Simulation summary

Compound, Symmetry, Case, Method, Remark, Result, experiment
Hf2MnRh, P4/mmm, "ε_[110] = -0.8%, uniaxial", HSE06, -, computed bandgap energy 0.00 eV, -
NiCu3Ag2, P-3m1, -, EAM (force field), -, B_0 115 GPa, -
Lu2PdAg, P4/mmm, -, PBEsol+DMFT, -, maximum dynamically screened moment of a d shell in the paramagnetic state 0.019 μ_B; largest instantaneous d-shell magnetic moment 0.763 μ_B; quasiparticle mass enhancement 1.004, -
CaF2, Fm-3m, "-2.25% uniaxial strain along [111], other dimensions held", G0W0+BSE, -, E_b^exc of the direct-exciton ground state 1.307 eV; energy of the first bright exciton 9.889 eV; n(589 nm) with excitonic effects 1.526, "unstrained CaF2 (Fm-3m): exciton binding energy 1 eV (single crystal, from exciton peak to conduction band bottom, spectra accuracy about 0.6 eV, X-ray emission/quantum yield spectra); unstrained CaF2 (fluorite, Fm-3m): refractive index 1.431 (at 760.8 nm, 293 K)"
CrFeF6, R-3, -, PBEsol, not the ground state, ΔH_f -2.35 eV/atom, -
tetragonal barium tungstate, -, -, r2SCAN, -, min. optical phonon freq. at Γ (imag. as negative) 62.20 cm^-1; average ε_∞ 3.267; static refractive index n(0) averaged over directions 1.808; n_e − n_o -0.001, refractive index 1.84
Cu2In, Fd-3m, -, optB88-vdW, -, ΔH_f 0.02 eV/atom, "Cu2In (η, P63/mmc): formation enthalpy -24 kJ/mol"
TaTiC2, P-6m2, -, SOGGA, -, average volume per atom 10.6 A^3/atom, -
ScZrAu6, P4/mmm, on the lattice of ScZrRh6, HSE06, -, computed bandgap energy 0.00 eV, -
TaPt, Pmma, "ε_[001] = -1%, uniaxial", MACE-MPA-0 (machine-learned potential), -, E_strain 1.637 meV per atom; axial stress under uniaxial loading (tensile positive) -3.215 GPa, -
NbPtAg4, F-43m, -, r2SCAN-L, -, average volume per atom 17.5 A^3/atom, -
YPdZnGe2, I-4m2, keeping the YPdZnSi2 lattice, PBEsol, -, average DOS within approximately ±0.2 eV of the Fermi level 0.191 states/eV per atom; intraband plasma frequency ω_p (isotropic average) 4.415 eV; intraband plasma frequency ω_p (E ∥ ab) 4.647 eV; Drude ħω_p (c-axis component) 3.908 eV; direction-averaged ρλ 20.73 10⁻¹⁶ Ω m²; product of resistivity and electron mean free path in the ab plane 19.76 10⁻¹⁶ Ω m², -
Ca2MgNSb, P4/mmm, -, LDA, -, ΔH_f -1.29 eV/atom, -
ZrRuCoAl, F-43m, -, HSE06, -, B_0 199 GPa, -
Li4AgI5, R3m, -, PBE0-1/3, -, computed bandgap energy 5.01 eV, -
NiPtTe10, C2/m, -, PBEsol, -, average volume per atom 27.5 A^3/atom, -